Computed values

indium phosphide(110), 6.3 Å film by PBE -> conduction band minimum below the vacuum level 4.51 eV; vs experiment: electron affinity 4.4 eV ((110) face, derived from the photoelectric threshold)
Mn₃Ni₆InGa₂(101̄0) [P3̄m1], 7.2 Å film by PBE -> electron work function 4.40 eV
CaFe₂P₂(100) [I4/mmm], 5.7 Å film by PBEsol -> nearest-neighbor distance averaged over all atoms 2.318 Å, height difference between the highest and lowest nuclei in the film 4.048 Å, shortest interatomic distance 2.135 Å
Ga4Te2SeS [P3m1], neutral Se vacancy (site 1 of 2), 48-atom cell, from the pure elements by PET-OMat-S+D3(BJ) (machine-learned potential) -> formation energy E_f 2.97 eV
cadmium metastannate, thin film exposing the (0001) face, about 15 Å thick (on the ordered crystal's own axes) by HSE06@PBE -> computed electronic band gap 3.11 eV
Tl₆TaNbS₄Se₄ [Cmm2] by WC (remark: doubtful) -> effective mass of electrons 0.98 m₀
TaAsO5 [C2/c] by PBE -> V/N 14.2 Å3/atom
CGeSi₄(100) [Imm2], 3.6 Å film by PBEsol -> nearest-neighbor distance averaged over all atoms 2.063 Å, height difference between the highest and lowest nuclei in the film 5.971 Å, shortest interatomic distance 1.809 Å
WC-type molybdenum phosphide(112̄0), 11.2 Å film by PBE (remark: doubtful: it includes the strain energy of another functional's geometry) -> surface energy 2.39 J m⁻²
ZrTiN₂O [Cc] by r2SCAN -> computed width of the largest electronic gap close to E_F 1.977 eV, computed HOMO-LUMO energy gap ΔE_HL 1.977 eV
B2 cobalt aluminide [Pm3̄m], neutral missing Co atom, 32-atom cell by PBE -> DOS within ~0.4 eV of E_F 0.463 states/eV per atom, DOS spin polarization near E_F 2.06 %, net μ_spin per cell 0.823 μB, max. atomic spin moment m_s 0.117 μB
Mg₂CdZnO₄(010) [Amm2], 8.0 Å film by r2SCAN -> surface energy 3.03 J m⁻²
HfTi₄N₅(001) [Immm], 22.7 Å film by PBE -> DOS within ~0.2 eV of E_F 0.432 states/eV per atom
Nb4C3 [R-3m], neutral Nb vacancy (3-fold site), 28-atom cell by PBE -> DOS within ~0.4 eV of E_F 0.386 states/eV per atom
CdHgTe₂(112̄0) [P3m1], 11.7 Å film by PBE -> nearest-neighbor distance averaged over all atoms 2.819 Å, height difference between the highest and lowest nuclei in the film 9.750 Å, shortest interatomic distance 2.775 Å
Hf₃C₂N [I4/mmm] by PBEsol -> bulk modulus B 269 GPa